Simulation summary

With HSE06@PBE, we obtain for Mg<sub>2</sub>ZnO<sub>3</sub> [I4/mmm] (-1% biaxial strain in the (100) plane) a calculated smallest direct gap of 5.162 eV.
Calculations on InGa<sub>2</sub>BSb<sub>4</sub> [R3m] with r²SCAN yield a lattice constant a of 4.258 Å, a lattice constant c of 42.27 Å, a density of 5.645 g/cm³, a mean distance to the nearest neighbour of 2.545 Å, a shortest distance from In to its first shell of neighbours of 2.734 Å and a longest distance from In to its first shell of neighbours of 2.809 Å.
Calculations on chalcopyrite MgSiP2 [I-42d] with PBEsol+D3 yield a hole mass (harmonic mean over directions) of 0.345 m_e.
Calculations on Rb<sub>2</sub>K<sub>2</sub>ZnP<sub>2</sub> [R-3m] (+2.4% uniaxial strain along [1-100]) with HSE06 yield a calculated smallest direct gap of 1.589 eV, an energy relative to the unstrained cell of 1.440 meV/atom and a uniaxial stress, positive in tension of 0.526 GPa.
Calculations on PuB6 [P4/mmm] with rVV10 yield a net magnetic moment of 0.0 μB per atom.
With sX-LDA, we obtain for LaLiSe2 [R-3m, no. 166] a volume of 25 Å³ per atom.
With MACE-MPA-0 (machine-learned potential), we obtain for FePt3Pd12 [P4/mmm] a volume of 15 Å³ per atom.
Calculations on Zr<sub>6</sub>N [P-31m] (-1% uniaxial strain along [11-20]) with PBEsol yield a density of states within about 0.2 eV of the Fermi level of 0.924 states/eV per atom, an energy relative to the unstrained cell of 0.967 meV/atom and a uniaxial stress, positive in tension of -1.444 GPa.
Calculations on Ba<sub>5</sub>Bi<sub>2</sub>OTe [P4/mmm] with SCAN yield a calculated smallest direct gap of 0.688 eV.
With SevenNet-0 (machine-learned potential), we obtain for ordered Ga<sub>0.4</sub>In<sub>0.6</sub>N [I4/mmm] a volume of 12 Å³ per atom.
Calculations on FeTi<sub>2</sub>Ga<sub>2</sub> [P4/mbm] with r²SCAN (remark: doubtful) yield a calculated band gap of 0.0 eV.
Experiment gives FePd (P4/mmm) an ordered moment of 3.01 μB (for Fe, extrapolated from room temperature to 0 K, by neutron diffraction). With LDA, we obtain for L10 FePd a density of states within about 0.2 eV of the Fermi level of 0.620 states/eV per atom, a mean Fermi velocity of 4.712 10⁵ m/s, a spin polarisation near the Fermi level of -56.46 % and a largest spin moment on one atom of 2.827 μB.